DFT results

Formula, Symmetry, System, lab value, Functional, Remark, Result
C15 RbBi2, -, under biaxial strain of +2% in the (001) plane, -, DFT-PBE, -, average volume per atom 38.7 A^3/atom
tetragonal Pb2ScBiO6, P4/mmm, -, -, DFT-PBE, -, average volume per atom 14.8 A^3/atom
rhombohedral PbZnSeTe, R3m, -, -, DFT-PBEsol, -, mass per unit volume 7.838 g/cm³; mean nearest-neighbour distance 2.839 Å; lattice parameter along the a axis 4.131 Å; lattice parameter c 20.60 Å; average of the 6 shortest interatomic distances from the Pb site 3.112 Å
tetragonal In3GaAs2Bi2, P-4m2, -, -, MACE-MPA-0+D3(BJ) (machine-learned potential), without LO-TO splitting, highest Γ-point phonon frequency 209 cm-1
monoclinic HfGeTi2O8, P2, lattice parameters set to HfZrTi2O8 values, -, DFT-PBEsol, -, static relative permittivity 53.5
orthorhombic Cs3TaNb2O9, Cmmm, -, -, DFT-PBE, doubtful: it includes the strain energy of another functional's geometry, enthalpy of formation -2.27 eV/atom
tetragonal SnCSi6, P-42m, -, -, SevenNet-l3i5 (machine-learned potential), without LO-TO splitting, highest Γ-point phonon frequency 560 cm-1
cubic titanium disilicide, Fm-3m, -, TiSi2 (Fddd): volume 14.14 Å³/atom (diffraction), DFT-PBEsol, -, average volume per atom 16.9 A^3/atom
trigonal MgZn2O3, P3m1, -, -, SevenNet-0 (machine-learned potential), -, average volume per atom 12.4 A^3/atom
trigonal cobalt monoaluminide, P3m1, -, -, EAM (force field), doubtful: it relaxed to a cell whose proportions differ from the given one's by over 8%, average volume per atom 13.7 A^3/atom
chalcopyrite silver selenogallate, -, -, volume 24.26 Å³/atom (diffraction), MACE-MPA-0 (machine-learned potential), -, average volume per atom 25.8 A^3/atom
tetragonal tin difluoride, -, "ε = +4.5% along [001], all other strain components zero", -, DFT-PBEsol, -, mean nearest-neighbour distance 2.116 Å; min. F–1NN distance 2.116 Å; first-shell F bond distance (max.) 2.317 Å
RuPO3, -, sheet, -, DFT-PBE, -, total magnetic moment per atom 0.14 μ_B/atom
rock-salt PbSe, Fm-3m, -2% biaxial strain in the (111) plane, -, DFT-PBE, -, energy difference ΔE with respect to the unstrained lattice 5.446 meV atom⁻¹; direction-averaged in-plane stress σip (positive for tension) -1.461 GPa
defect stannite ZnIn2Se4, I-42m, -, -, GLLB-SC, -, conduction-band effective mass 0.14 m_e
monoclinic Sc3InN4, C2/m, uniaxial strain ∥ [001]: +0.75%, -, DFT (r2SCAN), -, calculated Eg (direct) 1.333 eV